[PET-OMat-S (machine-learned potential)] 4H-Ag (P6_3/mmc, No. 194), (0001) biaxial strain, ε = -1.5%: volume = 17.5 Å³ per atom; vs measured: unstrained Ag (P63/mmc): volume = 18.04 Å³/atom (diffraction)
[DFT (LDA)] zinc-blende GaSb (F-43m, No. 216), at 1 GPa: volume = 27.2 Å³ per atom
[DFT (r2SCAN)] shandite Ni3Sn2S2: volume = 16.3 Å³ per atom; vs measured: volume = 16.19 Å³/atom (diffraction)
[MACE-MPA-0 (machine-learned potential)] LuAuGe (P6_3mc, No. 186): volume = 20.2 Å³ per atom; vs measured: volume = 19.68 Å³/atom (diffraction)
[DFT (PBE)] Y2C (R-3m, No. 166), at 4.5 GPa: volume = 21.6 Å³ per atom; vs measured: Y2C (R-3m) at ambient pressure: volume = 22.71 Å³/atom (diffraction)
[PET-MAD-S 1.6 (machine-learned potential)] WAlC2 (P3m1, No. 156): volume = 12.5 Å³ per atom
[optB86b-vdW] RuNi (R-3m, No. 166): volume = 12.3 Å³ per atom
[DFT (PBE)] zinc-blende GaAs (F-43m): volume = 23.7 Å³ per atom; vs measured: volume = 22.59 Å³/atom (diffraction)
[PET-OMat-S (machine-learned potential)] SrGaSnH (P3m1), +1.5% uniaxial strain along [0001]: volume = 22.7 Å³ per atom; vs measured: unstrained SrGaSnH (P3m1): volume = 22.59 Å³/atom (diffraction)
[DFT (PBEsol)] β-cristobalite SiO2 (I-42d, No. 122), (001) biaxial strain, ε = -1%: volume = 15.1 Å³ per atom; vs measured: unstrained SiO2 (P3121): volume = 12.58 Å³/atom (diffraction)
[MS2] rock-salt CaSe, at 4 GPa: volume = 24.5 Å³ per atom
[DFT (PBE)] NaLi3O2 (Pn-3m): volume = 10.2 Å³ per atom
[MACE-MPA-0+D3(BJ) (machine-learned potential)] MgGeO3 (R-3c, No. 167): volume = 11.0 Å³ per atom; vs measured: MgGeO3 (C2/c): volume = 10.88 Å³/atom (293 K, diffraction)
[LAK] rock-salt MgS: volume = 17.6 Å³ per atom; vs measured: volume = 17.61 Å³/atom (diffraction)
[DFT (PBEsol)] Al (Fm-3m), -2% uniaxial strain along [001]: volume = 16.0 Å³ per atom; vs measured: unstrained Al (Fm-3m): volume = 16.60 Å³/atom (diffraction)
[DFT (r2SCAN)] HfTaN2 (P-6m2, No. 187): volume = 11.1 Å³ per atom